DFT results

Compound; Space group; Case; Theory; Remark; CBM depth below vacuum [eV]; observed
MgS; P63mc; (10-10) surface, 7.0 Å film; HSE06@PBE; -; 3.59; -
wurtzite ZnO; -; (101̄0) face, 8.5-Å-thick slab; LDA; -; 5.24; electron affinity 4.6 eV ((10-10) face)
InS; P6₃/mmc; sheet, layer count 4; RPBE+D3(BJ); -; 4.84; -
SrAlGeH; P3m1; (11-20) surface, 8.5 Å film; PBEsol; -; 3.49; -
wurtzite ZnS; P63mc; (10-10) surface, 6.7 Å film; PBE; -; 3.66; ZnS (cubic, F-43m): electron affinity 3.9 eV (298 K)
SnPbS₂; P4/mmm; (110) face, 8.8-Å-thick slab; PBEsol; -; 3.65; -
ordered Sn₀.₂₅Si₀.₇₅; P3m1; (112̄0) face, slab thickness 12.2 Å, H-passivated; HSE06; -; 3.32; -
ordered Mg₀.₂Cd₀.₆Zn₀.₂Te; R3m; (112̄0) face, 4.5-Å-thick slab; LAK; -; 3.07; -
ordered Hf₀.₅Zr₀.₅O₂; Pmmn; (010) face, 5.4-Å-thick slab; PBEsol; -; 2.19; -
ordered CdSe₀.₅Te₀.₅; P3m1; (112̄0) face, 6.6-Å-thick slab; HSE06+D3(BJ); -; 3.42; -
ordered In₀.₂Al₀.₈P₀.₆As₀.₄; Imm2; (100) face, 8.0-Å-thick slab; PBEsol; -; 4.32; -
Ga6PAs5; Cm; (010) surface, 12.1 Å film; LDA; -; 4.12; -
ordered In₀.₈Ga₀.₂As₀.₈Sb₀.₂; R3m; (112̄0) face, 6.5-Å-thick slab; PBE; -; 4.51; -
BiSeCl; Pnma; (001) face, 7.8-Å-thick slab; LDA; -; 4.62; -
gamma-InSe; R3m; sheet, 1 layer thick; HSE06@PBE; -; 4.13; InSe (layered, R3m): electron affinity 4.45 eV (few layers)
WSSe; P3̄m1; sheet, layer count 3; r2SCAN; doubtful; 4.27; -
Ga₂AlP₂As; P3m1; (112̄0) face, 5.9-Å-thick slab; PBE; -; 4.92; -
RbAuI3; C2/m; (010) surface, 11.8 Å film; SCAN; -; 5.04; -
CuPt-type GaAs₀.₅Sb₀.₅; -; (112̄0) face, 4.2-Å-thick slab; PBEsol; -; 3.84; -
baddeleyite-type HfO₂; -; (010) face, 7.7-Å-thick slab; HSE06@PBE; -; 1.57; HfO2 (phase not stated): electron affinity 2.5 eV
InGa₂N₃; Cmc2₁; (100) face, 10.0-Å-thick slab; PBE; -; 4.90; -
Sc3AlN4; I4/mmm; (100) surface, 11.0 Å film; r2SCAN; -; 2.91; -
Sn₃SSe₂; P3̄m1; (101̄0) face, 14.4-Å-thick slab; PBEsol; -; 4.28; -
wurtzite CdSe; P6₃mc; (101̄0) face, 14.9-Å-thick slab; PBEsol; -; 4.67; CdSe (hexagonal, P63mc): electron affinity 4.95 eV